DFT results

Formula	Space group	Theory	Remark	Result	experiment
NiFeTe<sub>2</sub>	P-3m1	DFT-r2SCAN	-	maximum atomic magnetic moment μ<sub>max</sub> 3.09 Bohr magnetons; volume magnetization μ<sub>0M</sub> 0.30 T; abs((N_↑ − N_↓)/(N_↑ + N_↓)) at E<sub>F</sub> 23 %; energetic preference for ferromagnetism over the lowest-lying alternative ordering 11 meV per magnetic atom	-
MgTiSeCl<sub>3</sub>	P3m1	r2SCAN+U+rVV10	the magnetic order is undecided	maximum atomic magnetic moment μ<sub>max</sub> 0.87 Bohr magnetons; volume magnetization μ<sub>0M</sub> 0.09 T; energetic preference for ferromagnetism over the lowest-lying alternative ordering 0.0 meV per magnetic atom	-
MnCoGa<sub>2</sub>	I4/mmm	DFT-r2SCAN	-	maximum atomic magnetic moment μ<sub>max</sub> 3.54 Bohr magnetons; volume magnetization μ<sub>0M</sub> 0.00 T; abs((N_↑ − N_↓)/(N_↑ + N_↓)) at E<sub>F</sub> 0.0 %; energetic preference for ferromagnetism over the lowest-lying alternative ordering -3 meV per magnetic atom	MnCoGa2 (Fm-3m): saturation moment per atom = 0.335 μB (5 K, magnetometry)
CaY<sub>2</sub>H<sub>4</sub>	R-3m	DFT-r2SCAN	-	maximum atomic magnetic moment μ<sub>max</sub> 0.09 Bohr magnetons; volume magnetization μ<sub>0M</sub> 0.13 T; abs((N_↑ − N_↓)/(N_↑ + N_↓)) at E<sub>F</sub> 32 %; energetic preference for ferromagnetism over the lowest-lying alternative ordering 50 meV per magnetic atom	-
CeOs<sub>4</sub>B<sub>4</sub>	P4<sub>2</sub>/n	DFT-r2SCAN	-	maximum atomic magnetic moment μ<sub>max</sub> 0.48 Bohr magnetons; volume magnetization μ<sub>0M</sub> 0.00 T; energetic preference for ferromagnetism over the lowest-lying alternative ordering -9 meV per magnetic atom	-
Cs2MgPuO6	I4/mmm	DFT-r2SCAN	-	maximum atomic magnetic moment μ<sub>max</sub> 0.88 Bohr magnetons; volume magnetization μ<sub>0M</sub> 0.00 T; abs((N_↑ − N_↓)/(N_↑ + N_↓)) at E<sub>F</sub> 0.0 %	-
FeGe<sub>2</sub>SbO<sub>8</sub>	Pm	r2SCAN+U	-	maximum atomic magnetic moment μ<sub>max</sub> 3.97 Bohr magnetons; volume magnetization μ<sub>0M</sub> 0.00 T; energetic preference for ferromagnetism over the lowest-lying alternative ordering -17 meV per magnetic atom	-
Fe<sub>2</sub>IrSi	P4/nmm	DFT-r2SCAN	-	maximum atomic magnetic moment μ<sub>max</sub> 2.94 Bohr magnetons; volume magnetization μ<sub>0M</sub> 1.24 T; abs((N_↑ − N_↓)/(N_↑ + N_↓)) at E<sub>F</sub> 20 %; energetic preference for ferromagnetism over the lowest-lying alternative ordering 57 meV per magnetic atom	-
MnSe	P63mc	r2SCAN+rVV10	-	maximum atomic magnetic moment μ<sub>max</sub> 4.24 Bohr magnetons; volume magnetization μ<sub>0M</sub> 0.00 T; energetic preference for ferromagnetism over the lowest-lying alternative ordering -132.9 meV per magnetic atom	-
Sr<sub>3</sub>MnTc<sub>2</sub>O<sub>8</sub>	Pmc2<sub>1</sub>	r2SCAN+U	-	maximum atomic magnetic moment μ<sub>max</sub> 3.92 Bohr magnetons; volume magnetization μ<sub>0M</sub> 0.00 T; energetic preference for ferromagnetism over the lowest-lying alternative ordering -267 meV per magnetic atom	-
K<sub>2</sub>MnPt<sub>2</sub>	Ibam	DFT-r2SCAN	-	maximum atomic magnetic moment μ<sub>max</sub> 3.88 Bohr magnetons; volume magnetization μ<sub>0M</sub> 0.00 T; energetic preference for ferromagnetism over the lowest-lying alternative ordering -46.2 meV per magnetic atom	-
MgNi<sub>3</sub>O<sub>4</sub>	Pm-3m	r2SCAN+U	-	maximum atomic magnetic moment μ<sub>max</sub> 1.65 Bohr magnetons; volume magnetization μ<sub>0M</sub> 0.00 T; energetic preference for ferromagnetism over the lowest-lying alternative ordering -119 meV per magnetic atom	-
LiNi3O3F	P4/mmm	r2SCAN+U	-	maximum atomic magnetic moment μ<sub>max</sub> 1.67 Bohr magnetons; volume magnetization μ<sub>0M</sub> 0.00 T; energetic preference for ferromagnetism over the lowest-lying alternative ordering -105.2 meV per magnetic atom	-
KGdO<sub>2</sub>	R-3m	DFT-r2SCAN	-	maximum atomic magnetic moment μ<sub>max</sub> 6.86 Bohr magnetons; volume magnetization μ<sub>0M</sub> 0.00 T; energetic preference for ferromagnetism over the lowest-lying alternative ordering -4 meV per magnetic atom	-
Sr<sub>2</sub>La<sub>3</sub>Sb<sub>3</sub>As	P6<sub>3</sub>/mcm	DFT-r2SCAN	-	maximum atomic magnetic moment μ<sub>max</sub> 0.07 Bohr magnetons; volume magnetization μ<sub>0M</sub> 0.03 T; abs((N_↑ − N_↓)/(N_↑ + N_↓)) at E<sub>F</sub> 62 %; energetic preference for ferromagnetism over the lowest-lying alternative ordering 4.1 meV per magnetic atom	-
CaV<sub>2</sub>O<sub>4</sub>	P2<sub>1</sub>/c	r2SCAN+U	-	maximum atomic magnetic moment μ<sub>max</sub> 1.50 Bohr magnetons; volume magnetization μ<sub>0M</sub> 0.00 T; energetic preference for ferromagnetism over the lowest-lying alternative ordering -27 meV per magnetic atom	ordered moment = 1.06 μB (antiferromagnetic low-temperature phase, for V, neutron powder diffraction)